Calculations on BaCu4P2 [R-3m] with r²SCAN (remark: without LO-TO splitting) yield a highest zone-center phonon of 298 cm⁻¹.
Calculations on hexagonal VSe (vanadium monoselenide) [P6_3/mmc, #194] (under biaxial strain of -2.4% in the (0001) plane) with MACE-MPA-0 (machine-learned potential) (remark: not the ground state; without LO-TO splitting) yield a highest zone-center phonon of 201 cm⁻¹.
Calculations on hexagonal Sr2PdAgP2 [P-6m2, #187] with GGA-PBEsol (remark: without LO-TO splitting) yield a highest zone-center phonon of 298 cm⁻¹.
With r²SCAN, we obtain for trigonal Ga4NP2Sb [P3m1, #156] (remark: without LO-TO splitting) a highest zone-center phonon of 601 cm⁻¹.
With GGA-PBEsol, we obtain for RhNiP [F-43m] (remark: without LO-TO splitting) a highest zone-center phonon of 355 cm⁻¹.
With r²SCAN, we obtain for B1 aluminum nitride (under biaxial strain of +2.4% in the (001) plane) (remark: without LO-TO splitting) a highest zone-center phonon of 559 cm⁻¹. In the lab, AlN (F-43m) shows a highest zone-centre phonon of 646 cm⁻¹ (film, infrared spectroscopic ellipsometry).
Calculations on monoclinic FeAsTe [P2_1/c, #14] (-1% strain applied along the [010] axis) with N12 (remark: without LO-TO splitting) yield a highest zone-center phonon of 350 cm⁻¹.
Calculations on cubic CdHfF6 [Fm-3m, #225] with r²SCAN+D3(BJ) (remark: without LO-TO splitting) yield a highest zone-center phonon of 662 cm⁻¹.
With rVV10, we obtain for Li2SnBr6 [R-3] (at 4 GPa) (remark: without LO-TO splitting) a highest zone-center phonon of 303 cm⁻¹.
With GGA-PBEsol, we obtain for tetragonal KGaSe2 [I-42d, #122] (remark: without LO-TO splitting) a highest zone-center phonon of 253 cm⁻¹.
Calculations on cubic La3YO [Pm-3m, #221] (at a pressure of 2 GPa) with HSE (remark: without LO-TO splitting) yield a highest zone-center phonon of 286 cm⁻¹.
Calculations on rhombohedral Ta4Pt [R-3m, #166] with r²SCAN (remark: without LO-TO splitting) yield a highest zone-center phonon of 188 cm⁻¹.
With GGA-PBEsol, we obtain for monoclinic ordered Ba0.2Ca0.8Te [C2/m, #12] (remark: without LO-TO splitting) a highest zone-center phonon of 196 cm⁻¹.
With GGA-PBEsol, we obtain for LuGa2N3 [Imm2] (remark: without LO-TO splitting) a highest zone-center phonon of 631 cm⁻¹.
With r²SCAN, we obtain for BaCu2O2 [I41/amd] (+6.75% shear strain between [001] and [100]) (remark: without LO-TO splitting) a highest zone-center phonon of 614 cm⁻¹.
Calculations on rhombohedral MgTe (magnesium telluride) [R-3m, #166] (+2% [11-20] uniaxial strain, lateral dimensions fixed) with r²SCAN+D3(BJ) (remark: without LO-TO splitting) yield a highest zone-center phonon of 252 cm⁻¹.
Calculations on YFe2GeSi [I4mm] with MACE-MPA-0 (machine-learned potential) (remark: without LO-TO splitting) yield a highest zone-center phonon of 319 cm⁻¹.
Calculations on tetragonal Fe6AlGe [P4/mmm, #123] with GGA-PBEsol (remark: without LO-TO splitting) yield a highest zone-center phonon of 362 cm⁻¹.
With GGA-PBEsol, we obtain for rock-salt ZrC [Fm-3m] (remark: without LO-TO splitting) a highest zone-center phonon of 442 cm⁻¹. As measured, it has a zone-centre TO phonon of 13 THz (zone-centre optical mode, TO and LO not distinguished).
With GGA-PBEsol, we obtain for orthorhombic MgIr3 [Imm2, #44] (under biaxial strain of -1.5% in the (001) plane) (remark: without LO-TO splitting) a highest zone-center phonon of 367 cm⁻¹.
Calculations on orthorhombic BaCaHf2O6 [Imm2, #44] with r²SCAN (remark: without LO-TO splitting) yield a highest zone-center phonon of 805 cm⁻¹.
Calculations on tetragonal Ba3PtO4 [I4/mmm, #139] (under biaxial strain of +1% in the (001) plane) with r²SCAN (remark: without LO-TO splitting) yield a highest zone-center phonon of 599 cm⁻¹.
With r²SCAN, we obtain for orthorhombic Hf2BC [Amm2, #38] (remark: without LO-TO splitting) a highest zone-center phonon of 562 cm⁻¹.
Calculations on Cu3Sc3SiSe8 [P-4] (-1.2% biaxial strain in the (001) plane) with r²SCAN (remark: without LO-TO splitting) yield a highest zone-center phonon of 405 cm⁻¹.